Simulation summary

ZnBaO₂ (P3₁21), carriers: electrons
functional: a thermal average over PBEsol's bands (fitted to HSE06's)
electrons' conductivity mass on HSE06's bands: 0.398 mₑ

LaGeBO₅ (P3₁)
functional: r²SCAN
volume: 12.2 Å³ per atom
lab value: volume 12.23 Å³/atom (diffraction)

L21 GaHfNi₂ (311), no spin
functional: r2SCAN+rVV10
work function: 4.37 eV

GaGeO3 (P-31m)
functional: HSE06
net magnetic moment: 0.00 μB per atom